{"formula": "hemimorphite (Zn4Si2O7(OH)2·H2O)", "xc": "SCAN", "cell volume per atom [A^3/atom]": 11, "lab value": "volume 11.53 Å³/atom (diffraction)"}
{"formula": "double perovskite FeNaCs2Cl6", "xc": "MS2", "cell volume per atom [A^3/atom]": 28, "lab value": "volume 27.64 Å³/atom (300 K, diffraction)"}
{"formula": "Ga3SmK3B12S12I", "sg": "P6_322, no. 182", "case": "geometry optimized with r2SCAN", "xc": "HSE06", "remark": "4f levels left out", "computed electronic band gap [eV]": 3.5, "lab value": "optical gap 2.35 eV (diffuse reflectance)"}
{"formula": "GaTi2", "sg": "P6_3/mmc, no. 194", "xc": "HSEsol", "cell volume per atom [A^3/atom]": 16, "lab value": "volume 16.15 Å³/atom (diffraction)"}
{"formula": "rocksalt LaP", "xc": "LAK", "cell parameter a [Å]": 6.134, "lab value": "a = 6.01 Å (rock-salt)"}
{"formula": "NiCO3", "sg": "R-3c", "xc": "rev-vdW-DF2", "remark": "in its own antiferromagnetic order", "magnetic moment [μ_B/atom]": 0.0}
{"formula": "Li2B4O7", "sg": "I4_1cd, no. 110", "xc": "HSEsol", "cell volume per atom [A^3/atom]": 9, "lab value": "volume 8.89 Å³/atom (diffraction)"}
{"formula": "alpha-Sn2Pd", "xc": "r2SCAN", "cell volume per atom [A^3/atom]": 22, "lab value": "volume 21.37 Å³/atom (diffraction)"}
{"formula": "orpiment (As2S3)", "sg": "P2_1/c, no. 14", "xc": "optB86b-vdW", "longitudinal velocity of sound [km s⁻¹]": 3.37, "transverse sound velocity v_t [km s⁻¹]": 2.04, "Debye temperature (Θ_D) [K]": 219, "lab value": "As2S3 (amorphous): longitudinal speed of sound 2.6 km/s (298 K), transverse speed of sound 1.49 km/s (290 K), Debye temperature 450 K (calorimetric, glass, from Cp-T curves up to Tg, ±50 K, heat capacity curves)"}
{"formula": "alpha-MoO3", "sg": "Pnma", "xc": "PBE+U", "remark": "it relaxed far from the starting structure", "formation energy from the elements [eV atom⁻¹]": -1.9, "lab value": "formation enthalpy -745 kJ/mol (orthorhombic, 298 K)"}
{"formula": "Ti4BaO9", "sg": "Pmmn, no. 59", "xc": "r2SCAN+rVV10", "formation energy from the elements [eV atom⁻¹]": -3.4}
{"formula": "inverse spinel Fe2MgO4", "sg": "Imma, no. 74", "xc": "AM05", "magnetic moment [μ_B/atom]": 0.0, "lab value": "Fe2MgO4 (spinel, Fd-3m): saturation moment per atom 0.157 μB"}